First-principles data

Crystal & Symmetry & System & Theory & Mean atomic volume [Å3/atom] & observed \\
\hline
rhombohedral ScBN2 & R-3m, No. 166 & - & PBE & 8.5 & - \\
rhombohedral SnSiO4 & R-3m, No. 166 & at 4 GPa & PBEsol & 21.7 & - \\
tetragonal RbCuVN2 & P-4m2, No. 115 & - & PBEsol & 15.8 & - \\
tetragonal Mn2Co3Ni3 & P-4m2, No. 115 & - & MEAM (force field) & 11.3 & - \\
trigonal In3NPAs & P3m1, No. 156 & - & SCAN & 22.8 & - \\
cubic zirconium(IV) silicate & F-43m, No. 216 & at 5 GPa & PBE & 22.7 & ZrSiO4 (I41/amd) at ambient pressure: volume 10.93 Å³/atom (diffraction) \\
TaSbO5 & Cmcm & at 3 GPa & PET-MAD-S 1.6 (machine-learned potential) & 17.5 & - \\
rock-salt scandium(III) nitride & - & - & MACE-MPA-0 (machine-learned potential) & 11.5 & volume 11.39 Å³/atom (diffraction) \\
orthorhombic HfTi5Si6 & Pmmm, No. 47 & - & PET-MAD-S 1.6 (machine-learned potential) & 15.0 & - \\
trigonal Co6Pd & P-3m1, No. 164 & - & MEAM (force field) & 11.7 & - \\
hexagonal copper monoxide & P63/mmc, No. 194 & at 1 GPa & LDA & 11.5 & CuO (C2/c) at ambient pressure: volume 10.13 Å³/atom (diffraction) \\
ScInAlN3 & Imm2 & -1.5% uniaxial strain along [001] & PBEsol & 10.7 & - \\
trigonal CoAg2Cu5 & P3m1, No. 156 & - & PET-OMat-S (machine-learned potential) & 13.4 & - \\
orthorhombic boron nitride & Fmm2, No. 42 & -2.4% biaxial strain in the (010) plane & rev-vdW-DF2 & 8.5 & unstrained BN (F-43m): volume 5.91 Å³/atom (diffraction) \\
monoclinic Hg6S2SeTe3 & Cm, No. 8 & - & LDA & 29.5 & - \\
wurtzite zinc telluride & P63mc, No. 186 & - & CHGNet 0.3.0 (machine-learned potential) & 29.6 & volume 27.59 Å³/atom (diffraction) \\
ZrSi3O8 & Cmmm & - & PBE & 9.3 & - \\
monoclinic OsSbS & P21/c, No. 14 & +3% uniaxial strain along [100] & SevenNet-l3i5 (machine-learned potential) & 19.2 & - \\
rhombohedral AgAsO3 & R3m, No. 160 & - & WC & 13.8 & AgAsO3 (Pca21): volume 13.57 Å³/atom (diffraction) \\
trigonal MoHfP2 & P-3m1, No. 164 & +1.2% uniaxial strain along [11-20] & optB88-vdW & 16.4 & - \\
cubic Na2KIrF6 & Fm-3m, No. 225 & - & SevenNet-l3i5 (machine-learned potential) & 17.8 & - \\
tetragonal Mn2Fe2CoNi3 & P4mm, No. 99 & -1.5% biaxial strain in the (001) plane & MEAM (force field) & 11.4 & - \\
tetragonal strontium aluminum tantalate & P4/mmm, No. 123 & -0.75% biaxial strain in the (110) plane & PET-OMat-S (machine-learned potential) & 12.2 & - \\
Li2CdSn & Fm-3m & - & revPBE & 19.8 & - \\